Computed values

We ran hybrid DFT (HSE06) on Cd1 O3 Zn2 (No. 156) (+2.25% (10-10) biaxial strain, out-of-plane dimension fixed) and found that its calculated Eg (direct) is 1.157 eV. We ran GW (G0W0@r²SCAN) on Al1 In2 N5 Sc2 (No. 160) and found that its calculated energy gap is 2.05 eV. When Pt2 Se5 Te3 Zr2 (No. 6) (uniaxial strain ε = -0.8% along [100]) is calculated with r²SCAN+rVV10, the a is 6.241 angstrom, the b-axis lattice constant is 3.835 angstrom, the unit-cell parameter c is 12.62 angstrom, the ρ_calc is 7.434 g/cm3, the avg. NN distance rNN is 2.607 angstrom and the shortest center-to-vertex distance in the Se coordination polyhedron is 2.540 angstrom. We ran hybrid DFT (HSE06) on Ga1 Pt3 Y4 (No. 25) (biaxial ε∥ = -1%, (001) plane) and found that its calculated energy gap is 0.00 eV. In experiments on O3 Se1 (P-421c) at ambient pressure, the volume is 15.32 Å³/atom (diffraction). When O3 Se1 (No. 63) (external pressure of 2 GPa) is calculated with DFT (LDA) (remark: doubtful: it relaxed to a cell whose proportions differ from the given one's by over 8%), the volume is 14.4 Å³ per atom. When Ga1 Mn1 Sc2 (No. 123) is calculated with r²SCAN+SOC, the net magnetic moment μ is 0.75 μB/atom. We ran N12 on V2ZnO (Cmcm) and found that its electronic DOS in a window of about ±0.2 eV centered on the Fermi energy is 0.617 states/eV per atom. We ran GLLB-SC on Cd2 Cu1 Ga1 S4 (No. 121) and found that its harmonic average of the effective mass of holes over crystal directions is 0.833 mₑ. When Nb1 Pt2 S4 Te2 (No. 12) is calculated with r²SCAN+rVV10, the electronic DOS in a window of about ±0.2 eV centered on the Fermi energy is 0.532 states/eV per atom. We ran DFT (r2SCAN) on CaCuZn2Se4 (I-42m) (+2.4% uniaxial strain along [110]) and found that its average lateral strain is -1.019 %. When Hg3 Mg2 S1 Se1 Te3 (No. 20) is calculated with r²SCAN+D4 (remark: doubtful: it includes the strain energy of another functional's geometry), the enthalpy of formation is -0.53 eV atom⁻¹. We ran hybrid DFT (HSE06) on Ge1 S4 Sn1 (No. 112) (remark: doubtful) and found that its me* is 0.26 mₑ. We ran HISS on C38H52N2Se2 (P-1) and found that its calculated Eg (direct) is 2.549 eV. In experiments on O6 Pb1 Sb2 (P-31m), the optical gap is 3.54 eV (taking the edge as indirect, at an unstated temperature, by diffuse reflectance, on a powder). We ran MS2 on O6 Pb1 Sb2 (No. 162) and found that its calculated energy gap is 2.13 eV. We ran SevenNet-0 (machine-learned potential) on Ba2 Mn1 S6 U1 (No. 225) (uniaxial strain ε = +1% along [110]) and found that its strain energy per atom is 0.441 meV/atom and its uniaxial stress (tension positive) is 0.565 GPa. We ran HSE06+D3 on Br2 Hf1 S2 (No. 12) and found that its ρ_calc is 5.009 g/cm3, its avg. NN distance rNN is 2.404 angstrom, its a is 6.694 angstrom, its b-axis lattice constant is 11.95 angstrom, its unit-cell parameter c is 7.141 angstrom and its conventional unit cell angle β is 110.9 deg. We ran DFT-PBEsol on Br1 Cd1 Cl2 Rb1 (No. 123) (+2% [001] uniaxial strain, lateral dimensions fixed) and found that its strain energy per atom is 1.615 meV/atom and its uniaxial stress (tension positive) is 1.067 GPa. When W1 Zn7 (No. 225) is calculated with WC, the electronic DOS in a window of about ±0.2 eV centered on the Fermi energy is 0.266 states/eV per atom. When FeSi5 (I4/mcm) (-3% biaxial strain in the (001) plane) is calculated with DFT (r2SCAN), the electronic DOS in a window of about ±0.4 eV centered on the Fermi energy is 0.461 states/eV per atom, the strain energy per atom is 25.62 meV/atom and the average in-plane normal stress (+ tensile, − compressive) is -11.06 GPa. When Ag2 Ga1 In1 Pt4 (No. 123) (biaxial ε∥ = -1%, (001) plane) is calculated with DFT (r2SCAN), the εzz (z normal to the (001) plane) is 1.340 %. When F6 Na1 Rb1 Rh1 (No. 149) is calculated with WC, the net magnetic moment μ is 0.11 μB/atom. We ran DFT (r2SCAN) on Al2 Cu1 Ni1 (No. 123) (biaxial ε∥ = -1%, (001) plane) and found that its a is 2.873 angstrom, its unit-cell parameter c is 5.901 angstrom, its ρ_calc is 6.006 g/cm3, its avg. NN distance rNN is 2.492 angstrom, its shortest center-to-vertex distance in the Al coordination polyhedron is 2.473 angstrom and its first-shell Al bond distance (max.) is 3.082 angstrom. When Pt8 Rh1 (No. 139) is calculated with GFN1-xTB (tight binding) (remark: without LO-TO splitting), the highest optical phonon frequency at Γ is 136 cm⁻¹. We ran r²SCAN+D3(BJ) on Hf2 S4 Se6 Sn3 (No. 156) (biaxial ε∥ = -1.5%, (0001) plane) and found that its me* is 0.49 mₑ.